First-principles data

DFT-PBE run on Fe-Co-Ni compound FeCoNi (space group Imm2, orthorhombic), (100) face, film 3.7 angstroms in thickness finished: electronic density of states near the Fermi level (within about 0.2 eV) = 1.340 states/eV per atom, spin polarisation near the Fermi level = -69.74 %, largest on-site spin moment = 2.919 μB
rev-vdW-DF2 run on ordered W0.6Mo0.4 (space group C2/m, monoclinic), (001) face, film 10.0 angstroms in thickness finished: electronic density of states near the Fermi level (within about 0.2 eV) = 0.699 states/eV per atom
DFT-PBEsol run on PdCoO2 delafossite, (11-20) face, film 7.0 angstroms in thickness finished: average nearest-neighbour interatomic distance = 1.879 Å, slab thickness between the outermost nuclei = 5.602 Å, shortest interatomic distance d_min = 1.805 Å
HSE06@PBE run on LiAgCl2 (space group P4/mmm) finished: calculated electronic band gap = 2.8 eV
PBE0@PBE run on α-germanium(II) sulfide, isolated sheet, 3 layers thick finished: conduction band minimum below the vacuum level = 3.0 eV [experiment: GeS (Pnma): electron affinity = 4.11 eV (photoemission ionisation energy minus band gap)]
DFT-PBEsol run on HfZrS2Se2 (space group C2, monoclinic) finished: unit cell dimension a = 8.195 Å, b = 10.70 Å, unit-cell parameter c = 8.219 Å, crystallographic density Dx = 4.534 g/cc, average nearest-neighbour interatomic distance = 2.433 Å, β (conventional cell) = 90.11 °
vdW-DF2 run on rock-salt lead monotelluride, (110) face, film 6.9 angstroms in thickness (remark: doubtful: it includes the strain energy of another functional's geometry) finished: E_surf = 0.4 J/m²
DFT-r2SCAN run on ordered Cd0.5Zn0.5S (space group P-4m2, tetragonal), point defect Au(Cd), 1 of 8 replaced (remark: doubtful) finished: ⟨d⟩ from the doped site to its 4 NNs = 2.476 Å
DFT-PBE run on ordered Zr0.4Ti0.6N (space group R-3m, rhombohedral) finished: electronic density of states near the Fermi level (within about 0.4 eV) = 0.382 states/eV per atom
DFT-r2SCAN run on ilmenite NiTiO3 (space group R-3), In substituting for Ni, 1 in 8 (remark: not the ground state) finished: M_tot per cell = 13 μB, largest on-site spin moment = 1.602 μB
PET-MAD-S 1.6 (machine-learned potential) run on Fe (space group Fm-3m) finished: V/N = 10 Å3/atom [experiment: volume = 11.58 Å³/atom (diffraction)]
DFT-PBE run on CdB2ZrO6 (space group R-3, rhombohedral) finished: unit cell dimension a = 4.960 Å, unit-cell parameter c = 15.98 Å
DFT-r2SCAN run on SnSeS (space group Imma), (110) surface, 13.3 Å film finished: conduction band minimum below the vacuum level = 5.3 eV
DFT-PBE run on niobium tungsten silicide (NbW2Si6) (space group C2/m, monoclinic), (001) face, film 13.5 angstroms in thickness finished: average nearest-neighbour interatomic distance = 2.566 Å, slab thickness between the outermost nuclei = 12.71 Å, shortest interatomic distance d_min = 2.463 Å
DFT-r2SCAN run on scandium indium gallium nitride (ScInGaN3) (space group P3m1, trigonal), point defect Zn(Ga), 1 of 4 replaced (remark: doubtful: the moment doesn't fit the electron count, so bands are partly filled on this k-mesh) finished: M_tot per cell = 0.535 μB, largest on-site spin moment = 0.086 μB
RPBE run on MoP (space group P-6m2), (11-20) surface, 8.1 Å film finished: electronic density of states near the Fermi level (within about 0.2 eV) = 0.940 states/eV per atom
DFT-PBEsol run on HfC (space group P63mc), B substituting for C (5-fold site), 1 in 16 finished: substitution energy E_sub = 1.9 eV
DFT-r2SCAN run on CoCu3 (space group Cmcm) finished: total magnetic moment per atom = 0.4 μ_B/atom
RPBE run on magnesium cadmium oxide (MgCd2O3) (space group P3m1, trigonal), (11-20) face, film 3.4 angstroms in thickness finished: calculated direct band gap = 1.874 eV
optB88-vdW run on WMoSe4 (space group Pmma), sheet, 2 layers finished: electron band mass = 0.69 m0
HSE06@PBE run on orthorhombic barium dichloride, (001) face, film 9.4 angstroms in thickness finished: calculated electronic band gap = 6.5 eV
DFT-PBE run on ordered In0.5Al0.5Sb (space group R3m, rhombohedral), (11-20) face, film 9.0 angstroms in thickness finished: conduction band minimum below the vacuum level = 4.0 eV
DFT-PBEsol run on gold copper antimonide (AuCuSb2) (space group P-3m1, trigonal) finished: unit cell dimension a = 4.285 Å, unit-cell parameter c = 5.259 Å
PBE+D3(BJ) run on ordered Ga0.75Al0.25As (space group Cm, monoclinic), (010) face, film 8.1 angstroms in thickness finished: VBM depth below vacuum = 5.3 eV
DFT-PBEsol run on Ta-W-Co compound Ta2WCo9 (space group R-3m, rhombohedral), (0001) face, film 6.1 angstroms in thickness finished: average nearest-neighbour interatomic distance = 2.466 Å, slab thickness between the outermost nuclei = 4.078 Å, shortest interatomic distance d_min = 2.455 Å
DFT-PBEsol run on PtPdGeSi (space group P2_1/m, monoclinic), (010) face, film 5.4 angstroms in thickness finished: E_surf = 1.5 J/m²
DFT-PBE run on magnesium zirconium oxide (Mg2Zr3O8) (space group P6_3mc, hexagonal), point defect La(Zr), 1 of 6 replaced finished: substitution energy E_sub = 3.4 eV
PET-OMat-S (machine-learned potential) run on Rh-Al compound Rh3Al (space group P6_3/mmc, hexagonal), point defect Al(Rh)^{0}, Rh-rich limit, 24-atom supercell finished: E_f = 0.4 eV
DFT-PBE run on RhAl3 (space group P4/mmm), Ni substituting for Rh, 1 in 8 finished: unit cell dimension a = 2.832 Å, unit-cell parameter c = 7.596 Å, ⟨d⟩ from the doped site to its 12 NNs = 2.646 Å, atomic volume change ΔΩ/Ω0 = -0.816 %
DFT-PBEsol run on FeSi-type manganese silicide, (001) face, film 9.0 angstroms in thickness (remark: doubtful: it includes the strain energy of another functional's geometry) finished: E_surf = 2.4 J/m²
DFT (LDA) run on ScGe2NbO8 (space group I-4, tetragonal) finished: calculated widest band gap in the vicinity of the Fermi level = 2.896 eV, calculated HOMO-LUMO gap = 2.896 eV
SevenNet-0 (machine-learned potential) run on PdPb4 (space group Ccce) finished: ω_max(Γ) of the simulation cell = 114.9 cm^-1